Computed values

When V substituting for Mo in TiMoCN (space group P3m1) (1 in 9) is calculated with r2SCAN, the lattice parameter a is 2.966 Å, the c-axis length is 5.394 Å, the average distance from the impurity site to the 6 nearest atoms is 2.164 Å and the relative change in mean atomic volume is -0.322 %.
We ran PBEsol on δ-MoN (space group P6$_3$mc, hexagonal) and found that its lattice parameter a is 5.680 Å and its c-axis length is 5.615 Å. When MoN (P63mc) is measured, a = 5.725, c = 5.608 Å (hexagonal, N superlattice).
We ran PBE on CrMnSb$_2$ (space group P$\bar{3}$m1, trigonal) and found that its lattice parameter a is 4.056 Å and its c-axis length is 5.694 Å.
We ran r²SCAN+D3(BJ) on ZrSnTe$_4$ (space group P$\bar{3}$m1, trigonal) and found that its lattice parameter a is 4.052 Å and its c-axis length is 13.46 Å.
We ran PBE on a Bi-on-Se substitution (BiSe) (6-fold site) in BaTiSe$_2$H$_2$ (space group Pmm2, orthorhombic) (1 out of 8) and found that its lattice parameter a is 3.655 Å, its b lattice parameter is 3.986 Å, its c-axis length is 7.332 Å, its average distance from the impurity site to the 6 nearest atoms is 2.879 Å and its relative change in mean atomic volume is 3.031 %.
We ran PBEsol on a Pb-on-Li substitution (PbLi) in LiNbO3-type LiTaO$_3$ (1 out of 8) and found that its lattice parameter a is 5.295 Å, its c-axis length is 13.76 Å, its average distance from the impurity site to the 6 nearest atoms is 2.514 Å and its relative change in mean atomic volume is 5.852 %.
When C15 HfW$_2$ is calculated with r2SCAN, the lattice parameter a is 7.587 Å. In the lab, it shows a = 7.599 Å (diffraction).
We ran PBEsol on Sb substituting for Ge in ThNi2Ge2 (space group I4/mmm) (under +0.75% of biaxial strain in the (001) plane (on the ordered crystal's own axes), 10% Sb) and found that its lattice parameter a is 4.165 Å, its c-axis length is 9.643 Å, its average distance from the impurity site to the 5 nearest atoms is 2.585 Å and its relative change in mean atomic volume is 1.179 %.
We ran PBEsol on a free-standing 2D crystal of MoSTe and found that its lattice parameter a is 3.317 Å, its b lattice parameter is 17.08 Å, its average distance from each atom to its closest neighbor is 2.486 Å, its vertical distance between the top and bottom atoms is 3.822 Å and its mean S–neighbor distance (3 nearest neighbors) is 2.401 Å.
We ran PBE+D3(BJ) on ZrSSe (space group P3m1) and found that its lattice parameter a is 3.687 Å, its c-axis length is 5.884 Å, its ρ$_{calc}$ is 4.847 g/cm^3, its average distance from each atom to its closest neighbor is 2.598 Å and its mean interlayer spacing ⟨d⟩ is 5.884 Å.
When HfTaS2Te2 (space group P2/m, #10) is calculated with PBE+D3(BJ), the lattice parameter a is 6.193 Å, the b lattice parameter is 3.541 Å, the c-axis length is 6.415 Å, the ρ$_{calc}$ is 8.043 g/cm^3, the average distance from each atom to its closest neighbor is 2.598 Å and the lattice angle β of the conventional cell is 95.04 degrees.
When an As-on-Ge substitution (AsGe) (site 3 of 3) in ordered Ge$_{0.375}$Si$_{0.625}$ (space group R3m, rhombohedral) (1 out of 12) is calculated with PBEsol, the lattice parameter a is 3.913 Å, the c-axis length is 38.07 Å, the average distance from the impurity site to the 4 nearest atoms is 2.440 Å and the relative change in mean atomic volume is -0.314 %.
When a Si-on-N substitution (SiN) (next to 1 B) in Ca$_3$BN$_3$ (space group P4/mmm, tetragonal) (1 out of 12) is calculated with PBEsol, the lattice parameter a is 3.565 Å, the c-axis length is 8.312 Å, the average nearest-neighbor distance at the doped site is 1.811 Å and the relative change in mean atomic volume is 5.678 %.
When Cd$_2$P$_3$Cl (space group C2/c, monoclinic) is calculated with PBE, the lattice parameter a is 8.104 Å, the b lattice parameter is 9.141 Å, the c-axis length is 7.657 Å, the ρ$_{calc}$ is 4.206 g/cm^3, the average distance from each atom to its closest neighbor is 2.412 Å and the lattice angle β of the conventional cell is 100.5 degrees. In experiments on it, a = 7.988, b = 8.988, c = 7.555 Å (on the paper's own axes).
We ran PBEsol on a Ni-on-Fe substitution (NiFe) in CrFeB$_4$ (space group P$\bar{6}$m2, hexagonal) (1 out of 4) and found that its lattice parameter a is 2.790 Å, its c-axis length is 6.897 Å, its average distance from the impurity site to the 8 nearest atoms is 2.102 Å and its relative change in mean atomic volume is 0.808 %.
When In$_2$AlP$_2$As (space group P3m1, trigonal) is calculated with PBE, the lattice parameter a is 4.162 Å, the c-axis length is 10.18 Å, the ρ$_{calc}$ is 4.278 g/cm^3, the average distance from each atom to its closest neighbor is 2.494 Å and the smallest interatomic separation is 2.374 Å.
When ferroelectric orthorhombic ZrO$_2$ is calculated with r2SCAN, the lattice parameter a is 5.287 Å, the b lattice parameter is 5.073 Å and the c-axis length is 5.097 Å. As measured, it has a = 5.26, b = 5.068, c = 5.077 Å (diffraction, on the paper's own axes).
We ran r2SCAN on Hf substituting for Ta in TaNb2WRu2 (space group P4mm) (1 in 4) and found that its lattice parameter a is 3.195 Å, its c-axis length is 9.553 Å, its average distance from the impurity site to the 8 nearest atoms is 2.799 Å and its relative change in mean atomic volume is 0.531 %.
We ran PBEsol on a Pb-on-Ba substitution (PbBa) in cubic BaSnO$_3$ (1 out of 7) and found that its lattice parameter a is 4.130 Å, its average distance from the impurity site to the 12 nearest atoms is 2.936 Å and its relative change in mean atomic volume is -0.359 %.
We ran r2SCAN on a C-on-N substitution (CN) in wurtzite InN (C doping level: 5.56%) and found that its lattice parameter a is 3.551 Å, its c-axis length is 5.758 Å, its average distance from the impurity site to the 4 nearest atoms is 2.177 Å and its relative change in mean atomic volume is 0.498 %.
When SnPtS$_2$Te$_2$ (space group Cm, monoclinic) is calculated with PBEsol, the lattice parameter a is 13.11 Å, the b lattice parameter is 7.589 Å and the c-axis length is 7.754 Å.
When CuBi (space group P6$_3$/mmc, hexagonal) is calculated with PBEsol, the lattice parameter a is 4.351 Å and the c-axis length is 5.076 Å.
We ran PBEsol on ScHfSi (space group P6$_3$/mmc, hexagonal) and found that its lattice parameter a is 4.662 Å and its c-axis length is 5.738 Å.
When an Ir-on-Ru substitution (IrRu) in RuNiAl$_2$ (space group P4/mmm, tetragonal) (1 out of 8) is calculated with PBE, the lattice parameter a is 3.003 Å, the c-axis length is 5.722 Å, the average distance from the impurity site to the 14 nearest atoms is 2.738 Å and the relative change in mean atomic volume is 0.011 %.